Computed values

Compound, Space group, Case, observed, Functional, Remark, Result
Ti, Pm-3n, -, -, rev-vdW-DF2, -, density of states within about 0.2 eV of the Fermi level 2.489 states/eV per atom; spin polarisation near the Fermi level -12.21 %; largest spin moment on one atom 0.262 μB
W2Hf2C3, C2/m, -, -, PET-OMat-S (machine-learned potential), -, volume 12.8 Å³/atom
BaPdO3, P63/mmc, -, -, TPSS, doubtful, hole mass (harmonic mean over directions) 2.800 m_e
cubic Rb2KYF6, -, -, -, SevenNet-0 (machine-learned potential), -, volume 21.4 Å³/atom
In3N2As, I-4m2, -, -, r²SCAN, -, density of states within about 0.2 eV of the Fermi level 0.145 states/eV per atom; shear modulus (Hill average) 32.77 GPa; Young's modulus (Hill average) 88.67 GPa; elastic constant C11 154.7 GPa; elastic constant C12 70.48 GPa; elastic constant C13 87.20 GPa
TiLi, P4/nmm, -, -, r²SCAN, -, energy of formation 0.11 eV/atom
Ru2NiAl3, P4/mmm, -1.6% strain applied along the [001] axis, -, r²SCAN, -, "density of states within about 0.2 eV of the Fermi level 0.542 states/eV per atom; energy relative to the unstrained cell 2.951 meV/atom; uniaxial stress, positive in tension -4.446 GPa"
scheelite-type ZrSiO4, -, external pressure of 16 GPa, "ZrSiO4 (I41/a) at ambient pressure: a = 4.738, c = 10.506 Å; ZrSiO4 (reidite, scheelite type, I41/a) at ambient pressure: density 5.16 g/cm³", HSE, -, lattice constant a 4.657 Å; lattice constant c 10.23 Å; density 5.489 g/cm³; mean distance to the nearest neighbour 1.710 Å; shortest distance from Si to its first shell of neighbours 1.629 Å; longest distance from Si to its first shell of neighbours 1.629 Å
SrSnP2O8, C2/m, -, "SrSnP2O8 (phase not stated): optical gap 3.76 eV (UV absorption edge, UV-Vis absorption)", SOGGA11-X, -, calculated band gap 7.85 eV
Ti3Al7, C2/m, -2.4% biaxial strain in the (001) plane, -, EAM (force field), -, "energy relative to the unstrained cell 14.64 meV/atom; mean in-plane stress, positive in tension -6.070 GPa"
ordered SrZr0.5Ti0.5O3, P21/c, -, -, GGA-PBEsol, -, mean electron mass 0.71 m_e
ordered Sn2.5Si0.5Pb2, Cm, -, -, optB88-vdW, -, energy of formation 0.20 eV/atom
Ca3SeO6, R-3, -, -, HSE12s, -, calculated band gap 5.79 eV
LuSc2ZnN, P4/mmm, -, -, r²SCAN, -, elastic constant C33 234.1 GPa; elastic constant C44 84.10 GPa; Poisson's ratio (Hill average) 0.195; longitudinal speed of sound in a polycrystal 5.844 km/s; transverse speed of sound in a polycrystal 3.598 km/s; elastic Debye temperature 452.8 K
ZrSi5C3Ge3, P3m1, -, -, r²SCAN, doubtful, density of states within about 0.4 eV of the Fermi level 0.330 states/eV per atom
Cu3Nb2S8, P-3m1, -, -, DFT-LDA, -, net moment 0.00 μB/atom
CdY, Pm-3m, keeping the ZnY lattice, -, GGA-PBEsol, -, density of states within about 0.2 eV of the Fermi level 1.307 states/eV per atom; mean Fermi velocity 2.555 10⁵ m/s; shear modulus (Hill average) 32.93 GPa; Young's modulus (Hill average) 89.82 GPa; elastic constant C11 125.1 GPa; elastic constant C12 102.6 GPa
LuHfZr2N4, P2/m, -, -, r²SCAN, -, elastic Debye temperature 588.6 K
Pu2O2S, P-3m1, -, volume 18.13 Å³/atom (diffraction), r²SCAN, -, volume 17.7 Å³/atom
Ca6Y2O, Fm-3m, -, -, HISS, -, calculated band gap 0.00 eV
Zr4FeNiAs2, Pm, -, -, MS2, -, calculated band gap 0.00 eV
BaLaNO, Pca21, -, -, HSE, -, lattice constant a 7.352 Å; lattice constant b 8.547 Å; lattice constant c 5.983 Å; density 5.410 g/cm³; mean distance to the nearest neighbour 2.445 Å
chalcopyrite CdGeP2, I-42d, -, "band gap 1.8 eV (chalcopyrite, 298 K)", mBJ, -, calculated smallest direct gap 1.753 eV
CoRu5Sn6, C2/m, -, -, HSE, -, density of states within about 0.4 eV of the Fermi level 0.333 states/eV per atom; spin polarisation near the Fermi level -29.20 %; largest spin moment on one atom 2.002 μB
PtSn4-type IrSn4, -, ε_biax = -3.6% in the (010) plane, -, r²SCAN, doubtful, density of states within about 0.2 eV of the Fermi level 0.259 states/eV per atom
3R-CuGaO2, -, applied [1-100]–[0001] shear of +2.25%, -, SOGGA11, -, energy relative to the unstrained cell 0.668 meV/atom; shear stress 0.776 GPa
Sc3YN2, P63/mmc, external pressure of 4 GPa, -, GGA-PBEsol, -, density of states within about 0.4 eV of the Fermi level 0.680 states/eV per atom
Zn3SiGe2C3S3, P31c, -, -, HSE06@PBE, -, calculated band gap 2.51 eV
ordered Hg0.5Zn0.5Se0.5Te0.5, Cc, -, -, Stillinger-Weber (force field), -, volume 28.0 Å³/atom
Ca2Zn3S3Te2, R3m, -, -, GGA-PBEsol, -, energy of formation -1.01 eV/atom
C2H2N6O4, P21/c, -, "volume 11.47 Å³/atom (293 K, diffraction)", SevenNet-0+D3(BJ) (machine-learned potential), doubtful: it relaxed to a cell whose proportions differ from the given one's by over 8%, volume 11.8 Å³/atom
MgPb3S4, R-3m, -, -, r²SCAN, -, shear modulus (Hill average) 31.31 GPa; Young's modulus (Hill average) 80.48 GPa; elastic constant C11 94.48 GPa; elastic constant C12 42.48 GPa; elastic constant C13 46.54 GPa